Calculations on Na2PbGeBr6 in R3, No. 146 (at a pressure of 3 GPa) with optB88-vdW yield an atomic volume of 28.4 A^3/atom.

Calculations on Ca3Ag2Cu in Cmmm, No. 65 with HSE06 yield an atomic volume of 25.5 A^3/atom.

Calculations on Cd5STe4 in Imm2, No. 44 with r2SCAN yield an atomic volume of 33.0 A^3/atom.

With PBEsol, we obtain for SrAg5Zn in I-4m2, No. 119 an atomic volume of 19.1 A^3/atom.

Calculations on Pb2SnSSe2 in Imm2, No. 44 with rev-vdW-DF2 yield an atomic volume of 29.0 A^3/atom.

Experiment gives SrAg5 (P6/mmm) a volume of 21.47 Å³/atom (diffraction). Calculations on SrAg5 in F-43m with PBEsol yield an atomic volume of 20.1 A^3/atom.

Calculations on MgCd2SSe2 in Immm with PBEsol0+SOC yield an atomic volume of 20.6 A^3/atom.

Calculations on ScRhNiIn in F-43m, No. 216 with PBEsol yield an atomic volume of 15.6 A^3/atom.

With PET-OMAD-S (machine-learned potential), we obtain for Au2AgCu in Cmmm, No. 65 an atomic volume of 15.6 A^3/atom.

With r2SCAN, we obtain for TaWPd6 in Cmmm an atomic volume of 15.0 A^3/atom.

With EAM (force field), we obtain for TiAuAl in F-43m, No. 216 an atomic volume of 20.7 A^3/atom.

As measured, unstrained MgCu2SiSe4 (Pmn21) has a volume of 21.98 Å³/atom (293 K, diffraction). With r2SCAN, we obtain for MgCu2SiSe4 in Pmn21 (-1.2% uniaxial strain along [010]) an atomic volume of 21.9 A^3/atom.

Calculations on HfTe2 in R-3m, No. 166 with r²SCAN+rVV10 yield an atomic volume of 31.7 A^3/atom.

Calculations on Cd8SeTe7 in P-4m2, No. 115 with r2SCAN yield an atomic volume of 34.4 A^3/atom.

As measured, Ru (P63/mmc) has a volume of 13.55 Å³/atom (diffraction). With SOGGA, we obtain for Ru in R-3m an atomic volume of 13.2 A^3/atom.

With PET-OMat-S (machine-learned potential), we obtain for Ba3Mg2Cu2As4 in P-3m1, No. 164 an atomic volume of 26.5 A^3/atom.